Simulation summary

We ran PBE on AlZnLiF$_6$ (P$\bar{3}$1c) and found that its volume per atom is 10.5 Å^3/atom.

When a sheet of NbSe$_2$ (isotropic in-plane strain of +1.2%) is calculated with PBEsol, the wavenumber of the lowest-lying optical phonon at the Brillouin zone centre (negative if imaginary) is 127.6 cm^-1.

When a sheet of MoS$_2$ is calculated with PBEsol, the wavenumber of the lowest-lying optical phonon at the Brillouin zone centre (negative if imaginary) is 286.4 cm^-1.

We ran PBEsol on ordered Ge$_{0.75}$Si$_{0.25}$ (R3m) (-1.5% biaxial strain parallel to (0001)) and found that its out-of-plane strain normal to (0001) is 0.598 %.

When Ge$_2$Au$_2$Te$_5$ (P$\bar{3}$m1) is calculated with r2SCAN (remark: doubtful: it includes the strain energy of another functional's geometry), the enthalpy of formation is 0.01 eV atom⁻¹.

We ran PBEsol on CrZr$_4$C$_2$N$_3$ (I4/mmm) and found that its total magnetic moment per atom is 0.26 μB per atom.

When B11 AgZr is calculated with PBEsol, the enthalpy of formation is -0.16 eV atom⁻¹.

We ran GLLB-SC on Tl5RbCl5Br (Pmmm) (-2.4% biaxial strain in the (001) plane) and found that its m$_h$* (harmonic average over directions) is 0.547 m₀.

When pyrochlore Ti$_2$La$_2$O$_7$ (+2% biaxial strain parallel to (001)) is calculated with r2SCAN (remark: without LO-TO splitting), the highest Γ-point phonon frequency is 711 cm^-1.

Measurements on CeO2 (fluorite, Fm-3m) find a smallest direct gap of 3.37 eV (powder, diffuse reflectance). We ran PBEsol on CeO$_2$ (I4$_1$/amd) and found that its computed E$_g$ (direct) is 1.760 eV.

When InAlO3 (R3m) (-2% biaxial strain in the (11-20) plane) is calculated with PBEsol, the wavenumber of the lowest-lying optical phonon at the Brillouin zone centre (negative if imaginary) is 182.1 cm^-1, the orientationally averaged electronic relative permittivity ε$_r$,∞ is 3.974 and the direction-averaged n(0) is 1.993.

We ran LDA on ordered Sc$_{0.6}$In$_{0.2}$Ga$_{0.2}$N (R3m) and found that its cell parameter a is 3.148 Å, its unit-cell edge length c is 37.70 Å, its theoretical density is 5.996 g cm⁻³ and its avg. NN distance r$_{NN}$ is 2.195 Å.

We ran LDA on orthorhombic HfCaO$_3$ (Pnma) (+0.5% biaxial strain parallel to (100)) and found that its m$_h$* (harmonic average over directions) is 0.801 m₀, its E$_{strained}$ − E$_{unstrained}$ is 0.526 meV atom⁻¹ and its mean in-plane stress σ$_∥$ (positive = tensile) is 1.633 GPa.

When ordered HgSe$_{0.5}$Te$_{0.5}$ (R3m) (fixed Cd$_2$SeTe cell) is calculated with PBEsol, the wavenumber of the lowest-lying optical phonon at the Brillouin zone centre (negative if imaginary) is 17.34 cm^-1.

In experiments on unstrained K6Si2O7 (P21/c), the volume is 17.05 Å³/atom (diffraction). We ran PET-OMAD-S (machine-learned potential) on K$_6$Si$_2$O$_7$ (P2$_1$/c) (+0.8% uniaxial strain parallel to [010]) and found that its volume per atom is 16.9 Å^3/atom.

We ran SCAN on ReTaSe$_3$Te (P3m1) (under 3 GPa) (remark: doubtful) and found that its maximum local spin moment is 0.533 Bohr magnetons.